Calculated properties

| Formula | Symmetry | Case | experiment | Method | Remark | Result |
|---|---|---|---|---|---|---|
| orthorhombic Ge7C | Amm2 | - | - | DFT (PBEsol) | - | formation energy 0.33 eV per atom |
| SnBiSbTe4 | - | sheet | - | HSE06@PBE | - | computed band gap 0.93 eV |
| trigonal ordered MoSe0.5Te1.5 | P3m1 | - | - | DFT (PBE) | - | electron effective mass 0.48 electron masses |
| trigonal BAlAsSb | P3m1 | - | - | DFT (PBEsol) | - | density of states within about 0.2 eV of the Fermi level 0.265 states/eV per atom; mean Fermi velocity 5.398 10⁵ m/s |
| WSSe | - | sheet | - | DFT-LDA | doubtful | ionization energy 6.02 eV |
| monoclinic AlB5N6 | Cm | +2.4% biaxial (001) strain at constant perpendicular cell length | - | DFT-LDA | doubtful | hole mass (harmonic mean over directions) 1.129 m_e |
| alpha-quartz silica | - | (0001) plane strained biaxially by -0.5% | unstrained SiO2 (quartz, P3121): band gap = 9.0 eV (approximate) | HSE06@PBE | - | computed band gap 7.83 eV |
| trigonal ordered Hg0.25Zn0.75S | P3m1 | (0001) plane strained biaxially by +0.75% | - | DFT-LDA | - | hole mass (harmonic mean over directions) 0.333 m_e |
| hexagonal NaAuTe | P63/mmc | -0.5% uniaxial strain parallel to [0001] | - | DFT (PBE) | without LO-TO splitting | highest zone-center phonon 130 cm⁻¹ |
| zirconium disulfide | - | 2D slab, -0.75% in-plane biaxial strain | - | DFT (PBEsol) | - | energy relative to the unstrained cell 1.378 meV/atom; mean in-plane stress, positive in tension -0.728 N/m |
| rhombohedral Ca3W2O9 | R-3c | - | - | DFT-LDA | - | volume 11.8 Å³ per atom |
| cubic Ca3Mg | Fm-3m | - | - | DFT (PBE) | - | lowest optical phonon at the zone centre (negative if imaginary) 116.4 cm⁻¹ |
| In2GeSiO7 | Cm | +3% shear strain between [100] and [010] | - | HSE06@PBE | - | computed band gap 4.24 eV |
| hexagonal strontium titanate | P63/mmc | (0001) plane strained biaxially by +2.4% | unstrained SrTiO3 (cubic perovskite, Pm-3m): smallest direct gap = 3.77 eV (single crystal, 300 K, spectroscopic ellipsometry) | DFT (PBE) | - | computed smallest direct gap 1.662 eV |
| monoclinic ordered GaAs0.8Sb0.2 | Cm | - | - | DFT (PBEsol) | - | volume 24.1 Å³ per atom |
| hexagonal PdCoSi | P-62m | - | - | DFT-LDA | - | density 8.998 g/cm³; mean distance to the nearest neighbour 2.302 Å; lattice constant a 5.879 Å; lattice constant c 3.578 Å; mean distance from the Co site to its 4 nearest neighbours 2.280 Å |
| matlockite PbFCl | - | - | - | revPBE+D3(BJ) | - | bulk modulus 53 GPa |
| orthorhombic FePtPd6 | Cmcm | - | - | PET-OMat-S (machine-learned potential) | - | formation energy -0.07 eV per atom |
| tetragonal Ba3ZrTi2O9 | P4mm | +2.4% uniaxial strain parallel to [100] | - | DFT (PBEsol) | - | energy relative to the unstrained cell 5.263 meV/atom; uniaxial stress, positive in tension 5.501 GPa |
| CoZnO2 | P3m1 | P3m1 order with 17% unlike pairs | - | DFT (PBE) | - | formation energy -1.06 eV per atom |
| monoclinic GeSiN2O | P21 | (100) plane strained biaxially by -0.75% | - | DFT (PBE) | - | lattice constant a 5.425 Å; lattice constant b 4.988 Å; lattice constant c 5.386 Å; density 3.686 g/cm³; mean distance to the nearest neighbour 1.705 Å; shortest distance from Ge to its first shell of neighbours 1.776 Å |
| hexagonal MoReS4 | P-6m2 | - | - | rev-vdW-DF2 | - | density of states within about 0.2 eV of the Fermi level 0.617 states/eV per atom |
| rhombohedral Sc2SeTe2 | R-3m | - | - | r2SCAN+rVV10 | doubtful: it includes the strain energy of another functional's geometry | formation energy -1.54 eV per atom |
| trigonal InGaAlAs3 | P3m1 | - | - | SevenNet-l3i5 (machine-learned potential) | - | bulk modulus 57 GPa |